Calculated properties

We ran r2SCAN+rVV10 on Y5SbTe4 (I4/mmm) and found that its modulus of rigidity (G) is 28 GPa and its elastic modulus (E) is 73 GPa.
In the lab, Fe2SiO4 (Fd-3m) shows a shear modulus of 73.6 GPa (ultrasonic interferometry). In the lab, Fe2SiO4 (Pnma) shows a Young's modulus of 141 GPa (296 K, from the bulk modulus and Poisson's ratio measured by Chung). When gamma-Fe2SiO4 (Fd-3m) is calculated with r2SCAN+U, the modulus of rigidity (G) is 71 GPa and the elastic modulus (E) is 190 GPa.